First-principles data

## delafossite LaCuO2
DFT (PBEsol) results
cell parameter a: 3.819 Å
lattice parameter c: 16.81 Å
ρ: 5.502 g/cm3
average nearest-neighbor distance ⟨d_NN⟩: 1.952 Å
expt.: a = 3.83, c = 17.1 Å (diffraction)

## antifluorite dimagnesium silicide, uniaxial [111] strain of +1.2%
r2SCAN meta-GGA results
cell parameter a: 6.345 Å
ρ: 1.994 g/cm3
average nearest-neighbor distance ⟨d_NN⟩: 2.740 Å
shortest Mg nearest-neighbour distance: 2.740 Å
longest Mg–neighbour distance in the first coordination sphere: 2.770 Å
mean strain normal to the load axis: -0.192 %
expt.: unstrained Mg2Si (Fm-3m): density = 1.9 g/cm³; unstrained Mg2Si (cF12, Fm-3m): a = 6.35 Å